Computed values

Cd2MgZn3Te6 [P1]; PBEsol+D3; theoretical band gap: 1.3 eV
BiMgRb [P4/nmm]; HSE06; theoretical band gap: 0.9 eV
Sc3K3SeS2Te3 [Cm]; HSE06; theoretical band gap: 1.6 eV
Sr3SiO5 (tristrontium silicate) [I4/mcm]; r²SCAN; theoretical band gap: 4.7 eV
SrClBr [R-3m]; B3PW91; theoretical band gap: 6.3 eV
ordered Hf0.5Zr0.5O2 [Pc]; optB88-vdW+U; theoretical band gap: 3.8 eV
NbTlNa2O4 [I-42m], -3% biaxial strain in the (001) plane, other dimensions held; PBEsol; theoretical band gap: 3.3 eV
In2AlP2As [I-4m2], -0.8% biaxial strain in the (001) plane; M06-SX; theoretical band gap: 1.8 eV
CuSc2Mg2 [I4/mmm], -1.5% uniaxial strain along [100], other dimensions held; HSE03; theoretical band gap: 0.0 eV
ordered GaP0.5As0.5 [P3m1], +1% biaxial strain in the (0001) plane, other dimensions held; r2SCANh; theoretical band gap: 1.6 eV; vs measured: unstrained GaP0.5As0.5 (alloy, F-43m): band gap = 2.0 eV (300 K)
Si3GeSn2 [I-4m2], +1% biaxial strain in the (001) plane; GLLB-SC; theoretical band gap: 0.4 eV
Ge5Si2C [P3m1], -1.5% uniaxial strain along [11-20]; PBEsol; theoretical band gap: 0.0 eV
SnHf2 [I4/mcm]; HSE12s; theoretical band gap: 0.0 eV
CoMgGe [P4/nmm], -0.75% biaxial strain in the (001) plane; HISS; theoretical band gap: 0.0 eV
InCu2BTe3Se [P1]; HSE06; theoretical band gap: 1.5 eV
NbTl3O4 [Imm2]; RS-DDH; theoretical band gap: 3.8 eV
C15 LaPt2 [Fd-3m]; PBEsol; theoretical band gap: 0.0 eV; vs measured: band gap = 0 eV (a metal, no gap)
AlCu2BSe4 [I-4], +3% uniaxial strain along [001], other dimensions held; HSE06; theoretical band gap: 2.5 eV
ordered Mg0.5Cd0.25Zn0.25Se [P-4m2], +1% biaxial strain in the (110) plane; PBEsol; theoretical band gap: 1.5 eV
A15 trichromium silicide, -3.6% biaxial strain in the (110) plane, other dimensions held; HSE06; theoretical band gap: 0.0 eV; vs measured: unstrained Cr3Si (A15, Pm-3n): band gap = 0 eV (metallic, no gap)
AlBNP [P3m1], at 20 GPa; vdW-DF-cx; theoretical band gap: 0.9 eV
ZnBeS2 [P-4m2], -1.5% biaxial strain in the (001) plane; HSE06; theoretical band gap: 4.0 eV
PbGeSi4 [P3m1]; HSE06 (remark: doubtful); theoretical band gap: 0.2 eV
ZnNaRbSe2 [I-4m2]; r²SCAN; theoretical band gap: 1.9 eV
ilmenite-type lithium niobate, -2% biaxial strain in the (11-20) plane; LAK; theoretical band gap: 4.5 eV; vs measured: unstrained LiNbO3 (R3c): optical gap = 3.7 eV (single crystal)
TiAu4 [I4/m], +1.5% uniaxial strain along [100], other dimensions held; HSE06; theoretical band gap: 0.0 eV
Sc2O2S (scandium oxysulfide) [P-3m1], +1.5% biaxial strain in the (0001) plane; HSE06; theoretical band gap: 3.3 eV
PCl2Br [P1]; GW (G₀W₀@r2SCAN); theoretical band gap: 4.4 eV
Sr3PdAl3Ge2 [P-62m]; r²SCAN; theoretical band gap: 0.0 eV
ordered Na0.5Li1.5BF5 [C2/m]; evGW0@r2SCAN; theoretical band gap: 12.8 eV
LuRb2CsI6 [R3]; DD-RSH-CAM; theoretical band gap: 6.5 eV
Al2Cd4AsPN8 [Pm]; mBJ; theoretical band gap: 1.9 eV